Computed values

Task: estimate the r2SCAN result for the strontium aluminum oxide Sr₃Al₂O₆ (R3̄c).
Answer: G_H 22.14 GPa, Hill-averaged Young's modulus 60.43 GPa, elastic stiffness coefficient c11 150.8 GPa, elastic stiffness coefficient c12 94.56 GPa and elastic stiffness coefficient c13 30.91 GPa

Task: estimate the r2SCAN result for α-Zn₃P₂ (P4₂/nmc).
Answer: computed band-gap energy 0.66 eV
When Zn3P2 (P42/nmc) is measured, the band gap is 1.51 eV (300 K).

Q: What does r2SCAN give for the strontium calcium tin silicide Sr₆Ca₆SnSi₅ (P6̄) ((0001) plane strained biaxially by -0.75%) (remark: doubtful: the gap is so narrow that the bands may be crossed or inverted)?
A: The computed band-gap energy is 0.08 eV.

Task: estimate the WC result for cubic perovskite SrHfO₃ (Pm-3m starting model).
Answer: computed lowest direct bandgap 4.115 eV
Experiment gives SrHfO3 (Pnma) a band gap of 6.1 eV (film, spectroscopic ellipsometry).

Q: What does r2SCAN give for Li6UO6 (R-3m) (+2% uniaxial strain along [1-100])?
A: The computed lowest direct bandgap is 2.372 eV.

Task: estimate the SevenNet-l3i5 (machine-learned potential) result for MgCu₂SiSSe₃ (P1) (ordered P1 structure with 50% unlike-atom pairs).
Answer: incompressibility 63 GPa

Q: What does AM05 give for Pd2B (Pnnm) (-1.6% uniaxial strain along [010])?
A: The average DOS within approximately ±0.2 eV of the Fermi level is 0.280 states/eV per atom.

Task: estimate the MEAM (force field) result for WNi₈ intermetallic (I4/mmm).
Answer: volume 11.3 Å^3/atom

Task: estimate the r2SCAN result for In₅N₂Sb₃ (Cm).
Answer: volume 25.6 Å^3/atom

Q: What does optB88-vdW+U give for CrIBr₂ (C2) (FM state)?
A: The maximum site-projected spin moment is 3.302 Bohr magnetons.

Task: estimate the PET-MAD-S 1.6+D3(BJ) (machine-learned potential) result for beta-InSe (P6₃/mmc) (P63/mmc starting geometry).
Answer: G_H 14.93 GPa, Hill-averaged Young's modulus 38.18 GPa, elastic stiffness coefficient c11 68.04 GPa, elastic stiffness coefficient c12 22.73 GPa, elastic stiffness coefficient c13 11.96 GPa and elastic stiffness coefficient c33 40.56 GPa

Q: What does LDA give for the calcium magnesium phosphide CaMg₂P₂ (I4/mmm) (remark: doubtful)?
A: The electron effective mass is 0.28 m₀.

Q: What does r2SCAN give for Sr₂SiPtO₆ (I4/m)?
A: The volume is 11.2 Å^3/atom.

Q: What does vdW-DF-C09 give for ScBi3Sb2Te9 (P3m1) (remark: doubtful: it includes the strain energy of another functional's geometry)?
A: The heat of formation is -0.35 eV per atom.

Task: estimate the Stillinger-Weber (force field) result for Hg₄STe₃ (P4̄3m) ((001) plane strained biaxially by +1.5%).
Answer: volume 31.7 Å^3/atom

Q: What does HSE06 give for WMoRu₅Ir intermetallic (C2) (remark: doubtful: it includes the strain energy of another functional's geometry)?
A: The heat of formation is -0.18 eV per atom.

Task: estimate the HSE06 result for the hafnium gallium oxide Hf₄GaO₈ (F4̄3m) ((001) plane strained biaxially by -0.5%).
Answer: volume 15.0 Å^3/atom

Task: estimate the HISS result for C₁₀H₈N₂S₂ (P2₁/c) (4 GPa) (remark: doubtful).
Answer: electron effective mass 0.95 m₀

Task: estimate the r2SCAN result for Ti₄Co₂AgIn₄ intermetallic (P2/m) ((001) plane strained biaxially by -1.2%).
Answer: strain energy 3.176 meV atom⁻¹ and direction-averaged in-plane stress σ_ip (positive for tension) -2.340 GPa

Q: What does r2SCAN give for TiNi₄ intermetallic (R3̄m)?
A: The elastic stiffness coefficient c13 is 122.8 GPa, the elastic stiffness coefficient c33 is 345.8 GPa, the elastic stiffness coefficient c44 is 55.44 GPa, the maximum site-projected spin moment is 0.783 Bohr magnetons, the ν_VRH is 0.346 and the speed of sound (longitudinal, polycrystalline) is 5.657 km s⁻¹.

Q: What does r2SCAN give for MgIn₂ intermetallic (I4/mmm) (+4.5% uniaxial deformation along [110])?
A: The lowest q = 0 optical phonon frequency ν_opt (minus sign if imaginary) is 35.10 cm^-1.

Task: estimate the PBEsol result for the calcium tin sulfide CaSn₂S₃ (P3̄m1).
Answer: heat of formation -1.01 eV per atom

Task: estimate the TM result for Sc₆Si₂BC (C2/m) (remark: doubtful: it includes the strain energy of another functional's geometry).
Answer: heat of formation -0.56 eV per atom

Task: estimate the rev-vdW-DF2 result for Sb₃Ga₃N₅As (P3m1) (3 GPa).
Answer: computed band-gap energy 0.00 eV

Task: estimate the LDA result for Pb3S2Se (C2/c).
Answer: volume 26.4 Å^3/atom

Q: What does r2SCAN+D3(BJ) give for Hf₄ZrS₈Te₂ (C2/m)?
A: The heat of formation is -1.68 eV per atom.

Q: What does MACE-MPA-0 (machine-learned potential) give for YInOSe2 (P4/nmm)?
A: The G_H is 30.94 GPa, the Hill-averaged Young's modulus is 80.50 GPa, the elastic stiffness coefficient c11 is 119.0 GPa, the elastic stiffness coefficient c12 is 38.86 GPa, the elastic stiffness coefficient c13 is 50.97 GPa and the elastic stiffness coefficient c33 is 88.67 GPa.

Task: estimate the MACE-MPA-0 (machine-learned potential) result for the strontium niobium titanium oxide Sr₃Nb₂TiO₉ (P3̄m1).
Answer: incompressibility 170 GPa

Task: estimate the r2SCAN+rVV10 result for C₂H₆Hg (P2₁/c) (0.5 GPa).
Answer: volume 9.9 Å^3/atom

Q: What does SevenNet-l3i5 (machine-learned potential) give for the lithium lanthanum titanium oxide LiLaTi₂O₆ (R3)?
A: The lowest q = 0 optical phonon frequency ν_opt (minus sign if imaginary) is 79.90 cm^-1.

Q: What does HSE06 give for Cd₃BeSeTe₃ (P3m1)?
A: The electron effective mass is 0.14 m₀.

Task: estimate the LDA result for Mo₂Co₃Al intermetallic (P6₃/mmc).
Answer: average DOS within approximately ±0.4 eV of the Fermi level 1.366 states/eV per atom